Compound & Space group & Case & Theory & Result & measured \\
\hline
tetragonal BaRu$_{2}$Sb$_{2}$ & I4/mmm, no. 139 & - & r2SCAN meta-GGA & net magnetic moment 0.00 μB/atom & - \\
monoclinic barium selenite & P2$_{1}$/m, no. 11 & - & the study of doping limits (r²SCAN, against HSE06's band edges) & p-type doping limit above the valence-band top 0.59 eV; n-type doping limit below the conduction-band bottom 0.93 eV & - \\
LiSAF (LiSAF) & - & - & HSE06 hybrid DFT & calculated least direct gap 9.79 eV; calculated band gap with spin-orbit coupling 9.75 eV & optical gap 10.4 eV (optical absorption edge) \\
tetragonal Al$_{4}$FeSc$_{2}$Si$_{2}$ & I4/mmm, no. 139 & - & r2SCAN meta-GGA & largest atomic moment 1.11 μB; magnetisation 0.00 T; size of the spin polarisation at Fermi level 0.00 %; lead of parallel spins over the best other order -57 meV per magnetic atom & - \\
ScZrN2 & P4/mmm & - & DFT (PBEsol) & bulk modulus 245 GPa & - \\
D03 CoFe$_{3}$ & - & - & r2SCAN meta-GGA & largest atomic moment 2.87 μB; magnetisation 2.48 T; size of the spin polarisation at Fermi level 21 %; lead of parallel spins over the best other order 290 meV per magnetic atom & CoFe3 (phase not stated): saturation magnetisation 2.504 T (298 K) \\
tetragonal S$_{4}$Sc$_{5}$Si & I4/m, no. 87 & - & r²SCAN+rVV10 & net magnetic moment 0.00 μB/atom & - \\
Pr4Ni3Zn & Pmm2 & - & r2SCAN meta-GGA & volume 23.3 Å³/atom & - \\
trigonal Ir$_{2}$La$_{6}$Pt & P$\bar{3}$1m, no. 162 & - & r2SCAN meta-GGA & formation energy -0.73 eV/atom & - \\
monoclinic Ca$_{2}$GaGeN & P2$_{1}$/m, no. 11 & - & HSE06 hybrid DFT & calculated band gap 0.41 eV & - \\
rhombohedral Al$_{2}$Hg$_{3}$Se$_{6}$ & R3, no. 146 & - & r2SCAN meta-GGA & formation energy -0.58 eV/atom & - \\
Ta4Mo3Ir & Im-3m & - & r2SCAN meta-GGA & net magnetic moment 0.00 μB/atom & - \\
tetragonal ordered Mg$_{0.25}$Hg$_{0.75}$S & I$\bar{4}$2m, no. 121 & - & HSE06 hybrid DFT & calculated band gap 1.34 eV & - \\
cubic CuLi & Fd$\bar{3}$m, no. 227 & (100) slab & r2SCAN meta-GGA & work function 3.17 eV & - \\
Ca3Pt2Cu & Pnma & (101) surface & RPBE & adsorption energy of N by RPBE 0.55 eV & - \\
tetragonal Pt$_{2}$Si$_{2}$Y & P4/nmm, no. 129 & - & r²SCAN+rVV10 & calculated band gap 0.00 eV & band gap 0 eV (a metal, no gap) \\